Computed values

Measurements on SnO (P4/nmm) find an ionisation energy of 4.65 eV (film, p-type, measured in air, photoelectron spectroscopy in air). We ran PBE+D3(BJ) on a two-dimensional (2D) nanosheet of α-stannous oxide (5-layer stack) and found that its ionization energy is 4.17 eV.
When the (11-20) surface of Ca2Cl3Br (P-6m2) (7.1 Å film) is calculated with DFT-PBEsol, the E_vac − E_CBM is 2.12 eV.
We ran PET-OMAD-S+D3(BJ) (machine-learned potential) on a sheet of Bi4Sb2Te9 (C2/m) (1 layer) and found that its cleaving energy is 0.74 J/m^2.
As measured, Ge (Fd-3m) has a volume of 22.63 Å³/atom (diffraction). We ran DFT (LDA) on diamond-cubic Ge (Fd-3m) and found that its atomic volume is 22.8 Å³/atom.
When the (010) surface of lautite (CuAsS) (Pnma) (3.8 Å film) is calculated with DFT (LDA) (remark: doubtful: it includes the strain energy of another functional's geometry), the surface energy is 0.57 J/m^2.
When Mg2Be4P3N (#8) is calculated with DFT-PBEsol, the electron effective mass m* is 0.53 m0.
When Au-site Zn in Ti2CoAuGe2 (#31) (1-in-4 replacement) is calculated with DFT-PBEsol, the energy of substitution is 0.04 eV.
When TiTaCN(11-20) (#160) (film thickness 7.7 Å) is calculated with DFT-PBEsol, the density of states within about 0.2 eV of the Fermi energy is 0.436 states/eV per atom.
We ran MACE-MPA-0 (machine-learned potential) on PtSeTe (#156) (remark: doubtful: it includes the strain energy of another functional's geometry) and found that its formation energy from the elements is -0.36 eV/atom.
We ran vdW-DF2 on TiNbSi2(010) (#71) (film thickness 4.5 Å) and found that its calculated band gap is 0.00 eV.
When InGa2Sb3(100) (#119) (film thickness 4.4 Å) is calculated with DFT-PBEsol, the ionization energy is 4.77 eV.
When CdGaAlTe4 (C2) is calculated with DFT (LDA), the orientationally averaged effective hole mass (harmonic average) is 0.239 m0.
We ran PW91 on Pt5Au3 (#139) and found that its density of states within about 0.4 eV of the Fermi energy is 0.924 states/eV per atom.
We ran DFT-PBE on Sn substituting for Mo in WMoN2 (P63/mmc) (25% Sn) and found that its density of states within about 0.4 eV of the Fermi energy is 0.411 states/eV per atom.
When Ge substituting for As in GaBPAs (R3m) (1 in 7) is calculated with DFT-r2SCAN, the unit cell dimension a is 3.575 angstrom, the unit-cell edge length c is 18.25 angstrom, the average of the 4 shortest interatomic distances from the doping site is 2.244 angstrom and the volume change per atom is -0.763 %.
When NaGaTe2 (#140) is calculated with HSE06@PBE, the calculated band gap is 0.66 eV.
When ordered In0.5Al0.5N(110) (#122) (film thickness 6.6 Å) is calculated with PBE+rVV10L, the ionization energy is 5.29 eV.
We ran DFT-r2SCAN on a (100) film of HfTiGeSi3 (about 9 Å thick (on the ordered crystal's own axes), with Pd for the outermost Ge) and found that its E_vac − EF is 4.11 eV.
In the lab, LiH (Fm-3m) shows a formation enthalpy of -90.64 kJ/mol (298 K, calorimetric). When LiH (Fm-3m) is calculated with DFT-r2SCAN, the formation energy from the elements is -0.49 eV/atom.
When the (11-20) surface of AuCuSnBi (P3m1) (6.5 Å film) is calculated with PET-OMAD-S (machine-learned potential), the surface energy is 0.69 J/m^2.
We ran DFT-PBEsol on Ni2CuAg3 (Amm2) (remark: doubtful) and found that its density of states within about 0.4 eV of the Fermi energy is 0.772 states/eV per atom.
When RhCo(100) (#59) (film thickness 7.8 Å) is calculated with DFT (LDA), the E_vac − EF is 4.87 eV.
We ran PET-MAD-S 1.6 (machine-learned potential) on a (100) slab of copper antimony disulfide (CuSbS2) (#31) (film thickness 3.9 Å) and found that its surface energy is 0.29 J/m^2.
We ran DFT-PBEsol on TiNbO4(010) (#65) (film thickness 13.5 Å) and found that its mean nearest-neighbor separation is 1.942 angstrom, its separation of the film's two opposite outermost atomic planes is 12.86 angstrom and its shortest nearest-neighbor distance is 1.812 angstrom.